Formula	Space group	System	Method	Remark	Result	observed
Sn2SSe	R-3m	-	r2SCAN	-	formation energy -0.40 eV atom⁻¹	-
Al3BSb2As2	Pmm2	-	PBE	doubtful: it includes the strain energy of another functional's geometry	formation energy -0.03 eV atom⁻¹	-
Ga<sub>7</sub>PAs<sub>6</sub>	No. 146	-	PBEsol	-	m<sub>h</sub>* (harmonic average over directions) 0.091 m0; VRH shear modulus G 44.58 GPa; Hill-averaged Young's modulus 110.7 GPa; elastic modulus C<sub>11</sub> 138.6 GPa; elastic modulus C<sub>12</sub> 42.27 GPa	-
VCoSi	No. 62	+1.12% shear strain between [001] and [010]	r2SCAN+rVV10	-	density of states N(E) averaged over approximately E<sub>F</sub> ± 0.4 eV 0.618 states/eV per atom	-
SrCaGaTaO<sub>6</sub>	No. 82	+1.2% biaxial strain in the (001) plane	r2SCAN	-	a 5.563 Å; length of lattice vector c 7.851 Å; density ρ 6.485 g/cm3; mean nearest-neighbour (NN) spacing 2.087 Å; shortest O nearest-neighbour distance 1.952 Å; maximum distance from O to its first-shell neighbors 2.009 Å	-
AgLi<sub>2</sub>CuS<sub>2</sub>	No. 187	at 8 GPa	LDA	-	computed energy band gap 0.00 eV	-
PbSe	-	sheet	PW91	-	conduction band minimum below the vacuum level 3.27 eV	-
PtTe2	P-3m1	-	rev-vdW-DF2	-	volume 25.1 Å^3/atom	volume = 24.43 Å³/atom (diffraction)